Within WC, HfMoN2 (P-6m2, No. 187) is found to have a DOS within ~0.2 eV of EF of 0.426 states/eV per atom and an average band velocity magnitude at EF of 4.751 10⁵ m/s.
Within GW (G0W0 from PBE), ordered Ge0.25Si0.75O2 (C2/m, No. 12) is found to have a calculated bandgap energy of 6.41 eV.
Within PBE, ScAlN2 (P-3m1) is found to have an a of 3.046 Å, a lattice parameter c of 14.93 Å, a crystal density of 4.149 g/cm3 and an average nearest-neighbour interatomic distance of 2.143 Å.
CdPdO2 (Pmna) was studied in HSE06@PBE, where its calculated direct band gap equals 2.289 eV.
Within GFN1-xTB (tight binding), ordered Sn0.25Ge0.125Si0.625 (R3m, No. 160) (biaxially strained by +2% in the (100) plane) is found to have a ΔE vs. the undeformed cell of 7.438 meV/atom and an average in-plane stress (tensile positive) of 2.412 GPa.
ordered In0.5Ga0.5O (P63/mmc, No. 194) was studied in HSE06, where its calculated bandgap energy equals 0.00 eV.
Within PET-OMAD-S (machine-learned potential), ordered Cd0.2Zn0.8Se (I-4m2, No. 119) is found to have an E_form of -0.64 eV atom⁻¹.
Within optB88-vdW, AlCHfV (P3m1, No. 156) (P3m1 site ordering, fraction of unlike pairs = 50%) is found to have a calculated bandgap energy of 0.00 eV.
Within PBE, C3Pb3Si2 (P3m1, No. 156) is found to have a DOS within ~0.2 eV of EF of 0.196 states/eV per atom.
Within r2SCAN, Cs4S4Se (P-43m, No. 215) is found to have a calculated direct band gap of 1.729 eV.
Within PET-OMAD-S (machine-learned potential), AlN4Sc2Y (Pm, No. 6) is found to have a minimum optical phonon frequency ω_min at the Γ point (imaginary modes negative) of 101.8 cm^-1.
Within PBEsol, CdHf2 (I4/mmm, No. 139) is found to have a DOS within ~0.2 eV of EF of 0.677 states/eV per atom and an average band velocity magnitude at EF of 3.338 10⁵ m/s.
AlN (F-43m) (-0.75% uniaxial strain along [111]) was studied in PBE, where its ΔE vs. the undeformed cell equals 0.795 meV/atom and its longitudinal stress in uniaxial tension (+) or compression (−) equals -3.107 GPa.
Within LDA, InS3Sb (R3m, No. 160) is found to have a reciprocal of the direction-averaged inverse hole effective mass of 0.643 m0.
Within MACE-MPA-0 (machine-learned potential), BiNaS2 (R-3m, No. 166) (biaxially strained by +0.75% in the (0001) plane) is found to have an atomic volume of 24.7 Å3/atom.
CFeMn2Zn (P4/mmm, No. 123) was studied in PBE, where its atomic volume equals 11.3 Å3/atom.
Within B3LYP, CuGaSSe (Cc, No. 9) is found to have a calculated bandgap energy of 1.76 eV. Experimentally, CuGaSSe (I-42d) has an optical gap of 1.92 eV (temperature not clearly stated, probably 77 K, absorption).
Within PBE+U, BaO7Sb2V2 (R32, No. 155) is found to have an a of 5.704 Å and a lattice parameter c of 25.13 Å.
Within WC, face-centered cubic Co (under uniaxial strain of +0.5% in the [111] direction) is found to have a DOS within ~0.2 eV of EF of 1.123 states/eV per atom, an average band velocity magnitude at EF of 3.870 10⁵ m/s, a spin polarization P close to the Fermi level of -73.36 %, a largest atomic spin magnetic moment of 1.733 Bohr magnetons, a ΔE vs. the undeformed cell of 0.255 meV/atom and a longitudinal stress in uniaxial tension (+) or compression (−) of 2.084 GPa. When Co (cubic close-packed (fcc), nanocrystalline, Fm-3m) is measured, the ordered moment is 1.8 μB (film, 21.6 nm, for Co, 300 K, SQUID magnetometry).
Within PBE+U, double perovskite GdO6RuSr2 is found to have a magnetic moment per atom of 0.00 μB/atom.
Within PBEsol, Al2NP (R3m, No. 160) (biaxially strained by -1.2% in the (0001) plane) is found to have a ΔE vs. the undeformed cell of 3.036 meV/atom and an average in-plane stress (tensile positive) of -2.825 GPa.
Within EAM (force field), L12 TiPt3 (Pm-3m) is found to have an atomic volume of 15.5 Å3/atom. Experimentally, it has a volume of 14.80 Å³/atom (diffraction).
B6N5As (Cm) was studied in AM05, where its calculated direct band gap equals 1.264 eV.
Within rev-vdW-DF2, Ge2N4Sn (R3m, No. 160) (biaxially strained by +2.4% in the (0001) plane, cell otherwise fixed) is found to have a calculated bandgap energy of 0.30 eV.